Compound; Symmetry; Case; Method; Remark; Result; measured
Zr₆CN₅; P2/m, #10; -; r²SCAN; -; density of states within about 0.4 eV of the Fermi level 0.298 states/eV per atom; -
Mg₅ZnO₆(010) slab; Cmmm, #65; 19.0-Å-thick slab; r²SCAN; -; electron affinity 1.4 eV; -
KYS₂(112̄0) slab; R3̄m, #166; 6.1-Å-thick slab; r²SCAN; doubtful: it includes the strain energy of another functional's geometry; surface energy 0.9 J/m²; -
O1-CoO2; P-3m1; sheet, 3 layers; PBE+D3(BJ); -; work function 7.6 eV; -
GeSb₂Se₂Te₂; R3m, #160; v_Te× (3-fold site), 28-atom supercell; PBE0@PBE; -; "computed widest gap near the Fermi level 0.918 eV; computed gap between filled and empty levels 0.918 eV"; -
CrMnAs2; Pmc21; (010) surface, 18.2 Å film; LDA; -; computed band gap 0.0 eV; -
SnSi5; P-3m1; P substituting for Si (site 3 of 5), 10% P; PBEsol; -; density of states within about 0.4 eV of the Fermi level 0.157 states/eV per atom; -
zinc-blende ZnS; -; -; r²SCAN; -; volume 20 Å³ per atom; volume = 19.84 Å³/atom (diffraction)
Ti₃MnO₈; P6₃mc, #186; v_O× (site 2 of 4), 24-atom supercell; PW91; -; "net spin moment of the cell 8 μB; largest spin moment on one atom 3.490 μB"; -
MoNi4; I4/m; (001) surface, 3.5 Å film; PBE; -; work function 4.9 eV; -
MgSnAs2; R3m; -; PET-OMat-S (machine-learned potential); without LO-TO splitting; highest zone-center phonon frequency 304 cm⁻¹; -
NaFeAs; P4/nmm, #129; -; LAK; doubtful; density of states within about 0.4 eV of the Fermi level 0.514 states/eV per atom; -